Ga4Al2AsSb5 in C2, No. 5, biaxially strained by -1% in the (001) plane
functional: M06-2X
calculated band gap: 3.3 eV

Mo3VS3Se5 in P3m1
functional: r²SCAN+D3(BJ)
net magnetization: 0.1 Bohr magnetons per atom

BaSrIn2Sb2 in P-3m1
functional: PET-MAD-S 1.6 (machine-learned potential)
cell volume per atom: 35 Å³/atom

FeS (iron(II) sulfide) in P-6m2, No. 187, at 3 GPa
functional: r²SCAN
remark: not the ground state
net magnetization: 1.9 Bohr magnetons per atom

Sc3GaAl3P7 in R3m, No. 160
functional: GW (G0W0 from PBEsol)
calculated lowest direct bandgap: 2.267 eV

Sc6AsP2Sb3 in C2/m
functional: r²SCAN
calculated band gap: 0.0 eV

SrCuSF in P4/nmm, -3.6% uniaxial strain along [001]
functional: HSE06
cell volume per atom: 17 Å³/atom
experimental value: unstrained SrCuSF (P4/nmm): volume 16.94 Å³/atom (diffraction)

AgCu3Au3In in P-6m2, No. 187, at 3 GPa
functional: r²SCAN
cell volume per atom: 16 Å³/atom

KGaGeO4 in I-4, No. 82
functional: HSE06
calculated lowest direct bandgap: 3.901 eV

NiGeO3 in R-3, R-3 order with 62% unlike pairs
functional: r²SCAN+rVV10
remark: not the ground state
net magnetization: 0.4 Bohr magnetons per atom

Ba3Mn2FeO9 in P3m1, No. 156, biaxially strained by -1.5% in the (0001) plane
functional: r²SCAN
cell volume per atom: 12 Å³/atom

TiWAlC in P-6m2, No. 187, -0.5% uniaxial strain parallel to [1-100]
functional: r²SCAN
calculated band gap: 0.0 eV

TaWO5 in C2/c, No. 15
functional: SevenNet-0 (machine-learned potential)
min. optical phonon freq. at Γ (imag. as negative): -249.9 cm-1

C11H17NO3 in P1, No. 1
functional: r²SCAN+D3(BJ)
remark: doubtful
m_e*: 4.72 m_0

AsTe in Fm-3m
functional: GW (G0W0 from PBEsol)
electronic density of states near the Fermi level (within about 0.2 eV): 0.551 states/eV per atom
Fermi-surface average of v_F: 14.28 10⁵ m/s

CuC2N3 (copper(I) dicyanamide) in Cmcm, No. 63, +1.2% [001]/[100] shear strain
functional: DD-RSH-CAM
calculated band gap: 4.6 eV